Computed values

Ca$_{2}$In$_{2}$Ga (space group C2/m, no. 12)
functional: r2SCAN
volume: 26.8 Å³/atom

PaOTeBr (space group R3m, no. 160)
functional: r2SCAN+rVV10
volume: 24.6 Å³/atom

Ni$_{4}$Cu$_{9}$Al$_{11}$ (space group Cmmm, no. 65)
functional: r2SCAN
volume: 12.7 Å³/atom

Tl$_{4}$Mo$_{5}$O$_{17}$ (space group P$\bar{1}$, no. 2)
functional: r2SCAN
volume: 16.4 Å³/atom
measured: volume 16.20 Å³/atom (diffraction)

CoPd$_{3}$ (space group P4/mmm, no. 123)
functional: r2SCAN
volume: 14.1 Å³/atom

C$_{12}$H$_{18}$N$_{4}$Se$_{2}$ (space group C2/c, no. 15)
functional: r2SCAN+rVV10
volume: 9.3 Å³/atom

Cs$_{2}$U$_{2}$Te$_{5}$ (space group Cmce, no. 64)
functional: r2SCAN+rVV10
volume: 37.3 Å³/atom

Ti$_{4}$BBi (space group P2$_{1}$/m, no. 11)
functional: r2SCAN
volume: 16.4 Å³/atom